| Formula | Space group | System | Functional | Remark | Result | measured |
|---|---|---|---|---|---|---|
| MgTa2O6 | P42/mnm | (001) surface, 18.4 Å film | SCAN | - | calculated smallest direct gap 3.079 eV | bulk MgTa2O6 (P42/mnm): band gap 4.28 eV (absorption edge in optical transmission) |
| Bi2Sb2SeTe5 | C2/m | - | LDA | doubtful: it includes the strain energy of another functional's geometry | energy of formation -0.2 eV per atom | - |